DFT results

Formula & Space group & System & Functional & Remark & Result & measured \\
\hline
Pb2ZrTiO6 & Amm2 & +1% uniaxial strain along [010] & DFT-PBE & - & lattice parameter along the a axis 4.033 Å; unit cell dimension b 8.108 Å; c lattice constant 8.737 Å; ρ_calc 7.549 g/cm3; mean nearest-neighbor separation 2.043 Å; minimum first-shell distance around Pb 2.451 Å & - \\
Mg₃NiBi & No. 136 & - & DFT-PBE & - & lattice parameter along the a axis 10.61 Å; c lattice constant 3.827 Å & - \\
delafossite ScCuO2 & R-3m & +2.4% uniaxial strain along [0001] & DFT-PBEsol & - & lattice parameter along the a axis 3.180 Å; c lattice constant 17.39 Å; ρ_calc 4.596 g/cm3; mean nearest-neighbor separation 1.913 Å; minimum first-shell distance around Sc 2.117 Å; distance from Sc to its farthest first-shell neighbor 2.117 Å & unstrained ScCuO2 (3-layer polytype, R-3m): a = 3.22, c = 17.1 Å (powder) \\
FeNi2O4 & Fd-3m & - & DFT-PBE & doubtful & lattice parameter along the a axis 8.111 Å; ρ_calc 5.906 g/cm3; mean nearest-neighbor separation 1.863 Å; minimum first-shell distance around O 1.809 Å; distance from O to its farthest first-shell neighbor 1.998 Å & - \\
Mn₃Se₂ & No. 99 & - & DFT-PBEsol & - & lattice parameter along the a axis 3.603 Å; c lattice constant 5.804 Å; ρ_calc 7.112 g/cm3; mean nearest-neighbor separation 2.399 Å; minimum first-shell distance around Mn 2.374 Å; distance from Mn to its farthest first-shell neighbor 2.571 Å & - \\
MoReS₃Se & No. 156 & (0001) biaxial strain, ε = +1% & PBE+D3(BJ) & - & lattice parameter along the a axis 3.167 Å; c lattice constant 12.25 Å; ρ_calc 7.141 g/cm3; mean nearest-neighbor separation 2.420 Å; minimum first-shell distance around Mo 2.404 Å; distance from Mo to its farthest first-shell neighbor 2.407 Å & - \\
CoAgCu₂ & No. 123 & - & DFT-PBE & - & lattice parameter along the a axis 2.665 Å; c lattice constant 7.461 Å; ρ_calc 9.209 g/cm3; mean nearest-neighbor separation 2.562 Å; minimum first-shell distance around Co 2.528 Å; distance from Co to its farthest first-shell neighbor 2.665 Å & - \\
NbO₂ & No. 141 & - & DFT-r2SCAN & - & lattice parameter along the a axis 4.014 Å; c lattice constant 8.800 Å; ρ_calc 5.851 g/cm3; mean nearest-neighbor separation 2.008 Å; minimum first-shell distance around Nb 2.008 Å; distance from Nb to its farthest first-shell neighbor 2.149 Å & NbO2 (I41/a): density = 5.9 g/cm³ (X-ray) \\
Co₂₂TlC₆ & No. 225 & - & DFT-PBE & - & lattice parameter along the a axis 10.43 Å & - \\
Hf₃Zr₂S₃Se₇ & No. 156 & (0001) biaxial strain, ε = +1.5% & r2SCAN+D3(BJ) & - & lattice parameter along the a axis 3.784 Å; c lattice constant 30.27 Å; ρ_calc 6.048 g/cm3; mean nearest-neighbor separation 2.646 Å; minimum first-shell distance around Hf 2.562 Å; distance from Hf to its farthest first-shell neighbor 2.688 Å & - \\
Cu₂InGaO₄ & No. 164 & uniaxial strain ∥ [11̄00]: +1.2% & DFT-PBEsol & - & lattice parameter along the a axis 3.163 Å; c lattice constant 11.52 Å; ρ_calc 6.303 g/cm3; mean nearest-neighbor separation 1.898 Å; minimum first-shell distance around O 1.832 Å; distance from O to its farthest first-shell neighbor 2.070 Å & - \\
In2GaAlO6 & R3 & -1.5% biaxial strain in the (0001) plane & DFT-PBEsol & - & lattice parameter along the a axis 5.131 Å; c lattice constant 13.76 Å; ρ_calc 6.705 g/cm3; mean nearest-neighbor separation 1.943 Å; minimum first-shell distance around Al 1.879 Å; distance from Al to its farthest first-shell neighbor 1.980 Å & - \\
L11 CoPt & R-3m & at 12 GPa & DFT-PBE & - & lattice parameter along the a axis 2.663 Å; c lattice constant 12.68 Å; ρ_calc 16.25 g/cm3; mean nearest-neighbor separation 2.613 Å; mean bond length between the Pt site and its 12 nearest neighbours 2.638 Å & CoPt (phase not stated) at ambient pressure: density = 15.7 g/cm³ (X-ray density) \\
Ni8As6BiSb & Fmm2 & -1.5% uniaxial strain along [001] & DFT-PBE & - & lattice parameter along the a axis 7.518 Å; unit cell dimension b 10.29 Å; c lattice constant 12.89 Å; ρ_calc 8.332 g/cm3; mean nearest-neighbor separation 2.449 Å; minimum first-shell distance around Sb 2.541 Å & - \\
Au₃Mg & No. 221 & - & DFT-PBEsol & - & lattice parameter along the a axis 4.075 Å; ρ_calc 15.10 g/cm3; mean nearest-neighbor separation 2.881 Å & - \\
KCrF3 & Pm-3m & at 8 GPa & DFT-PBEsol & - & lattice parameter along the a axis 4.009 Å; ρ_calc 3.818 g/cm3; mean nearest-neighbor separation 2.170 Å; minimum first-shell distance around F 2.004 Å; distance from F to its farthest first-shell neighbor 2.004 Å; volumetric strain -8.110 % & - \\
TiO₂ & No. 137 & external pressure of 16 GPa & DFT-PBEsol & - & lattice parameter along the a axis 3.312 Å; c lattice constant 4.885 Å; ρ_calc 4.950 g/cm3; mean nearest-neighbor separation 1.881 Å; minimum first-shell distance around Ti 1.881 Å; distance from Ti to its farthest first-shell neighbor 1.881 Å & TiO2 (rutile, P42/mnm) at ambient pressure: density = 4.23 g/cm³ \\
tetragonal CaTiO₃ & No. 140 & (001) biaxial strain, ε = -1.2% & DFT-r2SCAN & - & lattice parameter along the a axis 5.308 Å; c lattice constant 7.856 Å; ρ_calc 4.080 g/cm3; mean nearest-neighbor separation 2.036 Å; minimum first-shell distance around Ti 1.932 Å; distance from Ti to its farthest first-shell neighbor 1.964 Å & unstrained CaTiO3 (I4/mcm): a = 5.498, c = 7.783 Å (298 K, diffraction); unstrained CaTiO3 (Pnma): density = 4.1 g/cm³ (293 K) \\
W₂MoS₉ & No. 65 & - & DFT-r2SCAN & - & lattice parameter along the a axis 9.066 Å; unit cell dimension b 15.70 Å; c lattice constant 4.658 Å; ρ_calc 3.768 g/cm3; mean nearest-neighbor separation 2.331 Å; minimum first-shell distance around Mo 2.329 Å & - \\
Ag2Ni3SbO8 & R-3m & at 12 GPa & DFT-PBEsol & - & lattice parameter along the a axis 5.791 Å; c lattice constant 15.28 Å; ρ_calc 7.201 g/cm3; mean nearest-neighbor separation 1.947 Å; minimum first-shell distance around Ni 1.857 Å; distance from Ni to its farthest first-shell neighbor 1.979 Å & - \\
HfSnZr2O6S2 & Fmm2 & - & DFT-PBEsol & - & lattice parameter along the a axis 7.254 Å; unit cell dimension b 7.524 Å; c lattice constant 12.71 Å; ρ_calc 6.125 g/cm3; mean nearest-neighbor separation 2.078 Å & - \\
InAl₅N₅Sb & No. 156 & (0001) biaxial strain, ε = +1% & DFT-PBEsol & - & lattice parameter along the a axis 3.199 Å; c lattice constant 18.43 Å; ρ_calc 4.490 g/cm3; mean nearest-neighbor separation 1.988 Å; minimum first-shell distance around Sb 2.888 Å; distance from Sb to its farthest first-shell neighbor 3.365 Å & - \\
Be₁₂V & No. 139 & - & DFT-PBEsol & - & lattice parameter along the a axis 7.219 Å; c lattice constant 4.147 Å; ρ_calc 2.445 g/cm3; mean nearest-neighbor separation 2.149 Å; minimum first-shell distance around V 2.518 Å; distance from V to its farthest first-shell neighbor 2.755 Å & a = 7.278, c = 4.212 Å, density = 2.35 g/cm³ (specific gravity) \\
B2 MgAu & Pm-3m & at 8 GPa & DFT-PBEsol & - & lattice parameter along the a axis 3.180 Å; ρ_calc 11.43 g/cm3; mean nearest-neighbor separation 2.754 Å; minimum first-shell distance around Mg 2.754 Å; distance from Mg to its farthest first-shell neighbor 2.754 Å; volumetric strain -6.926 % & MgAu (CsCl type, Pm-3m) at ambient pressure: a = 3.259 Å \\